We ran GW (G0W0 from r2SCAN) on tetragonal LiSr₂ReO₆ [No. 87] and found that its calculated direct gap E_g^dir is 3.66 eV, its calculated E_gap with SO coupling is 3.63 eV and its calculated smallest same-k valence-to-conduction gap with SOC is 3.65 eV. We ran r2SCAN on tetragonal Sr₅Ge₂P [No. 140] and found that its calculated direct gap E_g^dir is 0.57 eV. We ran GW (G0W0 from r2SCAN) on monoclinic AgInTeS [No. 9] and found that its calculated direct gap E_g^dir is 1.32 eV, its calculated E_gap with SO coupling is 1.27 eV and its calculated smallest same-k valence-to-conduction gap with SOC is 1.27 eV. We ran HSE06 on Zn2OsCl8 [P-1] and found that its calculated direct gap E_g^dir is 1.72 eV. We ran GW (G0W0 from r2SCAN) on triclinic CuIn₃Se₅ [No. 1] and found that its calculated direct gap E_g^dir is 1.22 eV, its calculated E_gap with SO coupling is 1.19 eV and its calculated smallest same-k valence-to-conduction gap with SOC is 1.19 eV. In the lab, CuIn3Se5 (phase not stated) shows a band gap of 1.23 eV. We ran GW (G0W0 from r2SCAN) on monoclinic La₂O₂(SO₄) [No. 15] and found that its calculated direct gap E_g^dir is 7.73 eV, its calculated E_gap with SO coupling is 7.62 eV and its calculated smallest same-k valence-to-conduction gap with SOC is 7.71 eV. Measurements on La2O2(SO4) (C2/c) find a band gap of 5.3 eV (monoclinic). When PbO-type FeSe is calculated with HSE06, the calculated direct gap E_g^dir is 2.08 eV. We ran GW (G0W0 from r2SCAN) on monoclinic Cu₂Ga₂TeSe₃ [No. 5] and found that its calculated direct gap E_g^dir is 1.28 eV, its calculated E_gap with SO coupling is 1.23 eV and its calculated smallest same-k valence-to-conduction gap with SOC is 1.23 eV. We ran HSE06 on hexagonal Ba₅P₃ [No. 193] and found that its calculated direct gap E_g^dir is 0.87 eV. We ran HSE06 on monoclinic Cs₆Br₃Cl₂ [No. 12] and found that its calculated direct gap E_g^dir is 0.86 eV. We ran HSE06 on orthorhombic CsCeSeF₂ [No. 63] and found that its calculated direct gap E_g^dir is 2.04 eV. When monoclinic Rb₂U₃S₆ [No. 12] is calculated with HSE06, the calculated direct gap E_g^dir is 0.40 eV. We ran G0W0 from r2SCAN, plus r2SCAN's shift by spin-orbit coupling on monoclinic Tl₂Hg₃S₄ [No. 15] (structure relaxed with r2SCAN+rVV10) and found that its calculated direct gap E_g^dir is 2.50 eV. We ran GW (G0W0 from r2SCAN) on tetragonal SrTiN₂ [No. 129] and found that its calculated direct gap E_g^dir is 1.91 eV, its calculated E_gap with SO coupling is 1.90 eV and its calculated smallest same-k valence-to-conduction gap with SOC is 1.90 eV. In the lab, SrTiN2 (P4/nmm) shows a band gap of 1.63 eV (polycrystal, optical absorption edge). We ran GW (G0W0 from r2SCAN) on 2H-BaNiO3 [P63/mmc] and found that its calculated direct gap E_g^dir is 2.98 eV. We ran GW (G0W0 from r2SCAN) on orthorhombic Cu₂HgSiSe₂S₂ [No. 42] and found that its calculated direct gap E_g^dir is 1.22 eV, its calculated E_gap with SO coupling is 1.22 eV and its calculated smallest same-k valence-to-conduction gap with SOC is 1.22 eV.